r2SCAN+rVV10 gives monolayer GeSe on Al(100) a unrelaxed work of separation of 0.688 J/m², a spacing of 2.80 Å, a work function of the contact of 4.41 eV and a change of vacuum level on adding the sheet of -0.0898 eV.

r2SCAN+rVV10 predicts that a Ba2ZrS4(001)/Li3P(0001) junction has a work of separation of 0.563 J/m², a shortest distance across of 2.45 Å and an interface dipole of 0.157 eV.

r2SCAN+rVV10 gives an InGaSb2(100) [zincblende (110)]/cubic LaAlO3(110) junction a work of separation of 0.816 J/m², a shortest distance across of 1.89 Å and an interface dipole of 0.526 eV.

r2SCAN+rVV10 gives P6/mmm YGa2(11-20) on Immm Na2PtO2(001) (remark: this method failed a lab check: work of separation) a work of separation of 0.854 J/m².

a dielectric-dependent hybrid with spin–orbit coupling predicts that the Y0.5La0.5ScO3/KTaO3 interface on a (001) KTaO3 substrate has a hole barrier from the first layer into the second of 0.0389 eV, a calculated first layer's gap of 6.32 eV and a calculated second layer's gap of 3.77 eV.

r2SCAN+rVV10 with HSE06 band edges gives Pm-3m TmTl(100) on I4/mmm Ba2PbO4(001) (remark: this method failed a lab check: a barrier's change between two metals on one substrate; 4f levels left out) an electron barrier of -0.381 eV and a hole barrier of 2.79 eV.

r2SCAN+rVV10 with HSE06 band edges predicts that KAuO2(010)/BaSnO3(100) has a valence offset (film less substrate) of 1.38 eV and a conduction offset (film less substrate) of 1.69 eV.

HSE06 with r2SCAN's spin-orbit shift predicts that YOBr on ZrNBr has a calculated lower sheet's gap of 2.58 eV and a calculated upper sheet's gap of 5.89 eV.

r2SCAN+rVV10 gives a Cu(100)/Y2GeO5(110) junction (remark: this method failed a lab check: work of separation) a work of separation of 1.28 J/m².

r2SCAN+rVV10 predicts that an In(001)/PmPo(100) junction has a work of separation of 1.24 J/m², a shortest distance across of 3.34 Å and a contact potential of 0.704 eV.

r2SCAN+rVV10 predicts that an ErMg(100)/WSi2(110) junction, coincidence cell 3 has a work of separation of 3.29 J/m², a shortest distance across of 2.58 Å and a contact potential of -1.24 eV.

HSE06 with r2SCAN's spin-orbit shift predicts that the 2D heterostructure W0.25Mo0.75Te2/PtSeTe has a calculated lower sheet's gap of 1.13 eV and a calculated upper sheet's gap of 1.33 eV.

r2SCAN+rVV10 gives a BaNbO3(100)/Pb2ZrTiO6(110) [perovskite (100)] junction (remark: this method failed a lab check: work of separation) a work of separation of 2.74 J/m².

HSE06 with spin–orbit coupling gives the InP0.8125As0.1875/Ga0.1875In0.8125As interface on a (001) InP substrate an electron barrier from the first layer into the second of -0.340 eV, a hole barrier from the first layer into the second of -0.405 eV, a calculated first layer's gap of 1.17 eV and a calculated second layer's gap of 0.421 eV.

r2SCAN+rVV10 gives a Ni3Sn4(100)/GaP(110) junction (remark: this method failed a lab check: work of separation) a work of separation of 2.08 J/m².

r2SCAN+rVV10 with HSE06 band edges predicts that FeAs2(101)/ZrOS(100) has a valence offset (film less substrate) of 1.52 eV and a conduction offset (film less substrate) of -0.643 eV.

r2SCAN+rVV10 predicts that a Pt2Ge(10-11)/bcc W(110) junction, coincidence cell 2 has a work of separation of 4.33 J/m², a shortest distance across of 2.57 Å and a contact potential of 0.0904 eV.

r2SCAN+rVV10 with HSE06 band edges gives SiC(110) (F-43m) covered by Fe3C(010), coincidence cell 2 (remark: this method failed a lab check: a barrier's change between two metals on one substrate) an electron barrier of 0.672 eV and a hole barrier of 1.55 eV.

r2SCAN+rVV10 predicts that a V3Sb(100)/Ni3Ge(110) junction, coincidence cell 3 has a work of separation of 4.78 J/m², a shortest distance across of 2.31 Å and a contact potential of -0.821 eV.

r2SCAN+rVV10 gives a TiSi(001)/Dy(0001) junction a work of separation of 3.18 J/m², a shortest distance across of 2.91 Å and a contact potential of 0.601 eV.

evGW0 from r2SCAN predicts that NbTaO2N2 in P21 has a least direct gap by evGW0 of 2.97 eV.

a dielectric-dependent hybrid with spin–orbit coupling gives La0.5Bi0.5Al0.5Sc0.5O3/KNbO3 on La0.5Bi0.5Al0.5Sc0.5O3(001) a hole barrier from the first layer into the second of 0.986 eV, a calculated first layer's gap of 3.71 eV and a calculated second layer's gap of 2.97 eV.

In the lab, AlTi2N (P63/mmc) shows a shear modulus of 120 GPa (speed of sound) and a Young's modulus of 286 GPa (MAX phase, hexagonal). r2SCAN meta-GGA predicts that AlTi2N in P63/mmc has a shear modulus of 130 GPa and a Young's modulus of 311 GPa.

HSE06 with spin–orbit coupling predicts that Al0.1875Ga0.8125As/Si0.09375Ge0.90625 on Ge(110) (remark: this method failed a lab check: barrier for electrons) has an electron barrier from the first layer into the second of -0.113 eV.